First-principles data

When TiSeS (space group P3m1, no. 156) is calculated with rev-vdW-DF2, the heat of formation is -1.27 eV atom⁻¹.
When SrAl₂Te₄ (space group I422, no. 97) is calculated with r2SCAN+rVV10, the heat of formation is -0.99 eV atom⁻¹.
We ran r2SCAN on EuRh₃B (space group Pm3̄m, no. 221) and found that its heat of formation is -0.53 eV atom⁻¹.
As measured, BaSi2 (Pnma) has a formation enthalpy of -140 kJ/mol (powder, Knudsen effusion vapour pressures). We ran r2SCAN+rVV10 on trigonal BaSi2 (space group P-3m1) (no spin) and found that its heat of formation is -0.46 eV atom⁻¹.
We ran r2SCAN on NaGaAlF₇ (space group Imma, no. 74) and found that its heat of formation is -3.32 eV atom⁻¹.
When InAlO₃ (space group P6₃/mmc, no. 194) is calculated with PBE, the heat of formation is -2.23 eV atom⁻¹.
We ran r2SCAN on half-Heusler HfNiSn and found that its heat of formation is -0.68 eV atom⁻¹.
We ran r2SCAN+rVV10 on Rh₇Si₆Te₈ (space group P2₁/c, no. 14) and found that its heat of formation is -0.54 eV atom⁻¹.